Pb3SSe2 (P21/m); HSE06; computed smallest direct gap 0.829 eV
monoclinic Bi2AgS3F(010) (P2_1/m), film thickness 5.9 Å; HSE06; surface energy σ 0.30 J/m²
cubic Ga12PdGd4 (Im-3m), Si-for-Ga substitution (9-fold site), 1 of 24 replaced; PBEsol; mean density of states in a window of roughly ±0.4 eV centred on E_F 0.397 states/eV per atom; largest on-site spin moment 6.955 μ_B
triclinic ordered Hf1.5Zr0.5NbVN4 (P1); PBEsol; mean density of states in a window of roughly ±0.4 eV centred on E_F 0.304 states/eV per atom; mixing energy relative to Hf2NbVN4 and Zr2NbVN4 in the Cm structure -1.627 meV atom⁻¹
monoclinic Ga3P2As (Pm); r2SCAN; a-axis length 6.763 Å; lattice parameter b 3.905 Å; cell parameter along the c axis 9.562 Å; conventional-cell β 90.02 degrees
orthorhombic NiTiSc (Pnma); PBEsol; Debye temperature Θ_D from the average sound velocity 369.1 K
orthorhombic La2GeS5(100) (Pbam), film thickness 11.6 Å; HSE12 (remark: doubtful: it includes the strain energy of another functional's geometry); surface energy σ 0.46 J/m²
tetragonal ordered W2.5Mo0.5Al (P-4m2); HSE06; mean density of states in a window of roughly ±0.4 eV centred on E_F 0.329 states/eV per atom
Y8Ge5Te (I-4), neutral Y-on-Ge antisite (site 1 of 2), 28-atom cell, from the pure elements; PBEsol; E_f 4.28 eV
monoclinic ordered Ga0.625Al0.375P (Pm), Sn-for-P substitution (site 1 of 8), 1 of 16 replaced; LDA (remark: doubtful: the moment doesn't fit the electron count, so bands are partly filled on this k-mesh); total magnetic moment per cell 0.556 μ_B; largest on-site spin moment 0.132 μ_B
tetragonal ordered Sr0.8Ca0.2O (I4/m), Na-for-Ca substitution, 1 of 4 replaced; SevenNet-0 (machine-learned potential); substitution energy E_sub 3.35 eV
orthorhombic PdF4 (Cmce), ultrathin sheet, 1 ML; rVV10; formation enthalpy -1.19 eV/atom
tetragonal In3Zn2(100) (P4/mbm), film thickness 7.2 Å; r2SCAN+SOC; work function φ 4.23 eV
MnFe6Ni7 (P4/mmm); SevenNet-l3i5 (machine-learned potential); bulk modulus B_0 208 GPa
skippenite (Bi2Se2Te) (R-3m), I-for-Se substitution, 1 of 14 replaced; HSE06+D3(BJ); computed widest gap in the density of states around E_F 1.101 eV; computed highest occupied to lowest unoccupied eigenvalue gap 0.000 eV [lab value: undoped Bi2Se2Te (alloy, R-3m): band gap = 0.25 eV (ARPES at 10-80 K)]
orthorhombic GaVTa (Imma); r2SCAN; Debye temperature Θ_D from the average sound velocity 426.5 K
tetragonal AlNbHf2 (P4/mmm), neutral antisite Nb on the Hf sublattice, vs. pure elements, 32 atoms/cell; PET-OMat-S (machine-learned potential); E_f 0.12 eV
monoclinic ordered Hf0.25Ti0.75O2 (Cm), neutral O vacancy defect (site 5 of 8), vs. pure elements, 36 atoms/cell; HSE06 (remark: doubtful: it includes the strain energy of another functional's geometry); E_f 6.22 eV
fergusonite NbLuO4 (C2/c), Sr-for-Lu substitution, 1 of 4 replaced; MGGAC; total magnetic moment per cell 0.998 μ_B; largest on-site spin moment 0.110 μ_B
Sn4Ge6SiC (Cm); r2SCAN-L (remark: doubtful: it includes the strain energy of another functional's geometry); formation enthalpy 0.24 eV/atom
tetragonal ordered Mg0.25Zn0.75Cu (P4/mmm); r2SCAN; a-axis length 4.114 Å; cell parameter along the c axis 6.151 Å
monoclinic ordered Sn0.25Ge0.5Si0.25Se2 (P2); BEEF-vdW; computed widest gap in the density of states around E_F 1.729 eV; computed highest occupied to lowest unoccupied eigenvalue gap 1.729 eV
Ca2AlNbO6 (P21/c), (010) surface, 5.4 Å film; HISS; computed bandgap 5.38 eV
trigonal TiHfSi (P31m), Sc-for-Ti substitution, 1 of 9 replaced; r2SCAN; mean density of states in a window of roughly ±0.4 eV centred on E_F 0.637 states/eV per atom